Calculated properties

We ran PBE0 on spinel CuRh2S4 (#227) and found that its V/N is 16.8 Å³/atom. When it is measured, the volume is 16.76 Å³/atom (diffraction). When GdMnO3 (#62) is calculated with revPBE+D3, the V/N is 11.4 Å³/atom. Measurements on GdMnO3 (Pnma) find a volume of 11.59 Å³/atom (diffraction).